When In2Pb3O5Se [P4/mmm] is calculated with SevenNet-0 (machine-learned potential), the ΔHf is -1.1 eV/atom.

We ran SCAN on MgTl2Se4 [P-42m] (remark: doubtful: it includes the strain energy of another functional's geometry) and found that its ΔHf is -0.5 eV/atom.

We ran TM on CoCu [Pmma] and found that its volume is 11 Å^3/atom.

We ran r²SCAN on ordered BeS0.2Te0.8 [Imm2] and found that its ΔHf is -0.6 eV/atom.

We ran r²SCAN on BaNiPdP4 [I-4m2] and found that its density of states N(E) averaged over approximately EF ± 0.2 eV is 0.359 states/eV per atom.

When a sheet of Hf3TiS8 (-3% biaxial strain in its plane) is calculated with HISS, the calculated minimum direct energy gap is 1.639 eV.

We ran BEEF-vdW on Sn3MgC4N8 [R-3m] and found that its θD from elastic constants is 343.8 K.

We ran r²SCAN on SnMg2Se4 [Fd-3m] (-0.8% biaxial strain in the (001) plane) and found that its crystallographic density Dx is 4.666 g/cc, its mean nearest-neighbour distance is 2.599 Å, its shortest Se–neighbor distance in the first coordination shell is 2.564 Å, its longest Se–X distance (X = first-shell neighbor) is 2.707 Å and its strain component in the direction normal to (001) is 0.983 %.

When CaGa2Se2Te2 [Cccm] (+2.4% biaxial strain in the (001) plane) is calculated with PBEsol, the me* is 0.33 mₑ.

We ran LDA on chalcopyrite AgGaSe2 [I-42d] (+3.38% shear strain between [001] and [110]) and found that its calculated Eg is 0.1 eV. When unstrained AgGaSe2 (I-42d) is measured, the band gap is 1.79 eV (single crystal, 80 K, optical absorption edge).

We ran HSE06 on SrCaP4 [C2] (at 2 GPa) (remark: doubtful: the k-mesh, or the interpolation on it, may be too coarse) and found that its density of states N(E) averaged over approximately EF ± 0.2 eV is 0.164 states/eV per atom.

We ran r²SCAN on Mg5Hg2S4Se3 [R3m] (+4.5% biaxial strain in the (11-20) plane, other dimensions held) and found that its strain energy Es is 35.70 meV/atom and its ⟨σ∥⟩ (tension positive) is 4.692 GPa.

When TiAsTe4 [P2/m] is calculated with r2SCAN+D3(BJ), the crystallographic density Dx is 6.199 g/cc, the mean nearest-neighbour distance is 2.770 Å, the unit-cell edge length a is 6.349 Å, the b-axis length is 3.757 Å, the cell length c is 7.111 Å and the conventional unit cell angle β is 90.77 deg.

When Ir2Ti3Ta3 [R32] is calculated with r²SCAN, the density of states N(E) averaged over approximately EF ± 0.2 eV is 0.683 states/eV per atom.

We ran PBEsol on GdPd2Al3 [P6/mmm] and found that its density of states N(E) averaged over approximately EF ± 0.2 eV is 0.467 states/eV per atom, its electron spin polarization in an energy window around EF is -9.18 % and its highest spin magnetic moment among all atomic sites is 7.017 μB.

When chalcopyrite CuBSe2 (at 3 GPa) is calculated with HSE06, the volume is 16 Å^3/atom.

We ran PBEsol+D3(BJ) on GaHgAg6 [P4/mmm] and found that its volume is 16 Å^3/atom.

When WTa2S4Se2 [P3m1] is calculated with HSE06+D3(BJ), the ΔHf is -1.0 eV/atom.

When LiSeAsS [Cm] is calculated with SCAN, the ΔHf is -0.7 eV/atom.

We ran r²SCAN on Al6Ga2Mn [P-62m] (+2% uniaxial strain along [0001]) and found that its strain energy Es is 2.289 meV/atom and its uniaxial stress σ (positive in tension) is 2.249 GPa.

When CB4Cl6O [R3m] is calculated with HSE06+D3 (remark: doubtful), the hole effective mass (harmonic mean over directions) is 4.351 mₑ.

When W2S3Se [R3m] is calculated with r2SCAN+rVV10, the calculated Eg is 0.9 eV.

When PtCo2Fe5 [I-4m2] is calculated with PBEsol (remark: doubtful: the cells may differ in a second way, such as a distortion that only some of them made, so their differences needn't come from the stated change), the ΔHf is 0.0 eV/atom.

When RhSn4 [P3121] is calculated with PET-OMAD-S (machine-learned potential), the volume is 23 Å^3/atom.